DFT results

At the r2SCAN+rVV10 level, Al₂TeS₂ (I4₁md) shows a formation energy of -1.0 eV/atom.

According to the study of adsorption in HSE06+D4 (starting from r2SCAN+rVV10's structures), the (001) facet of AlCuP₂S₆ (P2₁) (slab: large) has an adsorption energy of CO by HSE06+D4 of -0.26 eV.

At the GGA-PBEsol level, CoSc₂Si₂ (C2/m) shows a volume of 16 Å³/atom.

At the G0W0 with spin-orbit coupling level, orthorhombic ZnGeN₂ (Pna2₁) shows a calculated band gap of 3.5 eV. Experiment gives it a band gap of 3.2 eV (powder, diffuse reflectance at room temperature).

According to r2SCANh, SnMg₃₂C₁₅ (Im-3m) has a magnetic moment of 0.0 μB/atom.

At the r2SCAN+U+rVV10 level, Rb3FeCl5 (I422) shows a density of 3.05 g/cm³ and an energy above competing phases of 15 meV/atom.

According to r²SCAN, the (001) surface of Ti5Mo3 (Pmm2) has an adsorption energy of whole CH4 in r2SCAN of -0.10 eV.

At the r²SCAN level, ZnLaC (C2/m) shows a bulk modulus of 65 GPa.

At the r2SCAN+U, scaled to measurement level, CaS₂C₂N₂ (C2/c) shows an energy of Mn²⁺'s emission from r2SCAN+U of 1.78 eV.

At the HSE level, LiGeSbTe₃ (Cm) shows a calculated least direct gap of 0.39 eV and a calculated band gap with spin-orbit coupling of 0.11 eV.

According to the study of doping limits (r2SCAN, against HSE06's band edges), Ga₂BeSiN₄ (I-42m) has a n-type doping limit below the conduction-band bottom of 1.17 eV and a p-type doping limit above the valence-band top of 1.98 eV.

According to r²SCAN, the (001) facet of Pt₅SiSb (P4/mmm) has a work function of 4.6 eV.

At the GGA-PBEsol level, a dilute As solute in V4GaC3 (P63/mmc) shows a heat of solution of As on C's site of 3.17 eV, a heat of solution of As on C's site at saturation of 3.67 eV and a change of volume by one atom of As on C's site of 12.6 Å³.

At the r²SCAN level, TiHf₃N₂ (Pm) shows a bulk modulus of 201 GPa.

At the r2SCAN+rVV10 level, the (101) surface of Cu2HgSiTe2Se2 (C2) shows a semilocal ionisation energy of 4.99 eV and a semilocal electron affinity of 4.62 eV.

According to r²SCAN, In₆Ag₇ (R-3m) has a magnetic moment of 0.0 μB/atom.

According to r2SCAN+rVV10, Pb₃GeO₅ (P2₁) has a formation energy of -1.5 eV/atom.

At the HSE level, CdCu₂GeTe₃Se (Cm) shows a calculated band gap of 0.6 eV.

At the r²SCAN level, beryllium in an interstitial position (Beᵢ) in MoTi₃C₃ (Cmcm) shows a binding energy of one added Be atom of -1.40 eV, a volume that one added Be atom takes up of 7.7 Å³ and a change of the cell's net moment with one Be atom added of 0.00 μB.

At the r2SCAN+U, at the ground state's structure level, Ba₂YB₂O₆Cl (P2₁/m) shows an estimated depth of Ce³⁺'s 5d level below the conduction band of 0.49 eV.

At the r²SCAN level, Sc3ZrSi8 (Pmm2) (remark: with most of the surface rearranged) shows an elongation of the equilibrium shape of 1.06, a flatness of the equilibrium shape of 1.036, a share of the equilibrium shape on its main form of face of 19 %, a mean surface energy of the equilibrium shape of 1.41 J/m², a formation energy of a 5 nm particle of -0.364 eV per atom and a sphericity of the equilibrium shape of 0.95.

According to r2SCAN+rVV10, ScBiS₃ (Pnma) has a density of 5.01 g/cm³, an energy above competing phases of 8 meV/atom and a cohesive energy of 4.51 eV/atom.

According to G0W0 with the Bethe-Salpeter equation (from r2SCAN), BaSeO4 (Pnma) has a calculated optical gap by G0W0 and the Bethe-Salpeter equation of 6.04 eV, an energy of the lowest direct exciton by G0W0 and the Bethe-Salpeter equation of 6.08 eV and a calculated binding energy of the exciton that the optical gap counts of 1.46 eV.

According to GGA-PBEsol, ZrLa₃O (Pm-3m) has a volume of 25 Å³/atom.

At the r²SCAN level, Zr3C (R-3m) shows an elongation of the equilibrium shape of 1, a flatness of the equilibrium shape of 1.111, a share of the equilibrium shape on its main form of face of 32 %, a mean surface energy of the equilibrium shape of 1.75 J/m², a formation energy of a 5 nm particle of -0.207 eV per atom and a sphericity of the equilibrium shape of 0.93.

At the r2SCAN+U, scaled to measurement level, CdMg₂Se₃ (Cc) shows an energy of Mn²⁺'s emission from r2SCAN+U of 2.33 eV.

According to r2SCAN+rVV10, the (4-3-11) facet of Pt₄Lu₃ (R-3) has a surface energy of 1.7 J/m2.

At the HSE level, CuLaSe₂ (P2₁/c) shows a calculated band gap of 1.7 eV.

At the r2SCAN+rVV10 level, Cu₂BaS₂ (Pnma) shows a density of 5.76 g/cm³, an energy above competing phases of -9 meV/atom and a cohesive energy of 4.47 eV/atom.

According to r2SCAN+rVV10, La2Mg5Ag3 (Cmc21) has a volume of 24 Å³/atom.

At the r²SCAN level, Cu₄Pd₃Mn (Im-3m) shows a formation energy of -0.2 eV/atom.

According to HSE, half-Heusler MgLiSb has a calculated least direct gap of 2.47 eV, a calculated band gap with spin-orbit coupling of 1.45 eV, a density of 3.49 g/cm³ and an energy above competing phases of -82 meV/atom.